First-principles data

In₃NSb₂ (P3m1, #156) / PBE / volume: 29.7 Å³ per atom
Ti₂CSn MAX phase / MACE-MPA-0 (machine-learned potential) / volume: 15.0 Å³ per atom
Ge2SeTe (Cm) / PBEsol / volume: 24.0 Å³ per atom
SbNbBi₂F₂ (P6̄m2, #187) / PBE+D3(BJ) / volume: 20.5 Å³ per atom
Cs2InPBr6 (P4/mmm) / SevenNet-l3i5 (machine-learned potential) / volume: 34.8 Å³ per atom
zinc-blende BP (F4̄3m, #216), -4.5% uniaxial strain parallel to [111] / PBEsol / volume: 11.1 Å³ per atom; vs observed: unstrained BP (F-43m): volume = 11.77 Å³/atom (diffraction)
wurtzite GaAs (P6₃mc, #186) / SevenNet-l3i5+D3(BJ) (machine-learned potential) / volume: 22.9 Å³ per atom; vs observed: GaAs (F-43m): volume = 22.59 Å³/atom (diffraction)
ordered PbSi₀.₅Ge₀.₅N₂ (P3m1, #156), biaxial ε∥ = +1%, (0001) plane / PET-OMat-S+D3(BJ) (machine-learned potential) / volume: 15.9 Å³ per atom
AlB2-type YB₂, biaxial ε∥ = -1%, (0001) plane / PET-MAD-S 1.6 (machine-learned potential) / volume: 12.0 Å³ per atom; vs observed: unstrained YB2 (P6/mmm): volume = 11.98 Å³/atom (diffraction)
CdBiS₂Cl (Pnma, #62), biaxial ε∥ = -1%, (100) plane / PBE / volume: 24.6 Å³ per atom; vs observed: unstrained CdBiS2Cl (Pnma): volume = 23.76 Å³/atom (293 K, diffraction)
PbSnO₃ (Pm3̄m, #221), external pressure of 20 GPa / CHGNet 0.3.0 (machine-learned potential) / volume: 12.7 Å³ per atom; vs observed: PbSnO3 (Fd-3m) at ambient pressure: volume = 15.39 Å³/atom (diffraction)
FeCo₂Pd (Pmmm, #47) / EAM (force field) / volume: 12.3 Å³ per atom
spinel CuGa₂O₄ (Fd3̄m, #227) / MACE-MPA-0 (machine-learned potential) / volume: 10.7 Å³ per atom
Sr₂RuBiO₆ (Fm3̄m, #225) / PET-OMat-S (machine-learned potential) (remark: not the ground state) / volume: 15.0 Å³ per atom
MgZn2O3 (Cm), +1.6% uniaxial strain along [100] / rigid-ion Morse (force field) / volume: 11.8 Å³ per atom
CoAgAl (P3m1, #156), biaxial ε∥ = +1.6%, (0001) plane / EAM (force field) / volume: 15.2 Å³ per atom
CdGeN₂ (R3m, #160), biaxial ε∥ = +2%, (0001) plane / PBE / volume: 14.5 Å³ per atom
Ge2BiGaTe5 (P3m1) / r2SCAN+rVV10 / volume: 29.1 Å³ per atom
MgHgSe2 (P3m1), -2.25% uniaxial strain along [1-100] / vdW-DF-cx / volume: 28.5 Å³ per atom
ordered PdSe₀.₇₅S₁.₂₅ (R3, #146) / PET-OMat-S (machine-learned potential) / volume: 18.7 Å³ per atom
Fe₃PO₄F₃ (R3, #146) / PBE+U / volume: 17.5 Å³ per atom
graphite (C) (P63/mmc) / LDA / volume: 8.6 Å³ per atom; vs observed: volume = 8.82 Å³/atom (diffraction)
TiWCoAl5 (P4/mmm) / r2SCAN / volume: 14.4 Å³ per atom
Au₃CdNiSe₄ (P4̄3m, #215) / PBE / volume: 25.2 Å³ per atom